Computed values

1. Ba2Sn (Fm-3m): QSGW with the vertex band gap by QSGW with the vertex 0.67 eV, least direct gap by QSGW with the vertex 0.67 eV
2. SrAl2Te4 (P4/nbm): DFT-PBE magnetic moment 0.00 μB per atom
3. CuNbI6 (P2/m), shells: Cu 3d I 5p: PBE-1/2 on Cu 3d and I 5p band gap in PBE-1/2 on Cu 3d and I 5p 0.44 eV
4. As2Se2S (Pmn21): HSE06+D3 magnetic moment 0.00 μB per atom
5. KAgPdF6 (F-43m): DFT-r2SCAN volume 14.2 Å³ per atom
6. MnInCl3 (Pm-3m): r2SCAN+U formation energy -1.35 eV per atom
7. VSCl3 (P2/c): r2SCAN+U+rVV10 magnetic moment 0.00 μB per atom
8. Ir2SiS3 (P21): DFT-HSE06 theoretical least direct gap 1.45 eV
9. Ba4Bi2O (I4mm): DFT-HSE06 theoretical least direct gap 1.07 eV
10. cadmium phosphorus triselenide (R-3), start: r²SCAN: G0W0 from r2SCAN least direct gap by G0W0 from r2SCAN 2.67 eV, excess of the least direct gap over the band gap by G0W0 from r2SCAN 0.28 eV
11. Cs3Cr2I9 (R3m): DFT-PBE volume 44.6 Å³ per atom; vs experiment: Cs3Cr2I9 (P63/mmc): volume = 40.33 Å³/atom (diffraction)
12. Li4MnOBr4 (P3m1): DFT-r2SCAN largest atomic moment 4.16 μB, magnetisation 0.00 T, lead of parallel spins over the best other order -73 meV per magnetic atom
13. Ba2Mn3CoAs4 (C2/m): DFT-r2SCAN density 5.83 g/cm³, cohesive energy 3.86 eV/atom, states at Fermi level 0.059 per eV per atom
14. K2PdP2 (Cmcm): r2SCAN+rVV10 volume 24.0 Å³ per atom; vs experiment: volume = 26.05 Å³/atom (diffraction)
15. ScTi2CuB5 (Cmcm), no spin: DFT-r2SCAN formation energy -0.91 eV per atom
16. Sr7Mn2O10 (R-3m): DFT-r2SCAN formation energy -2.74 eV per atom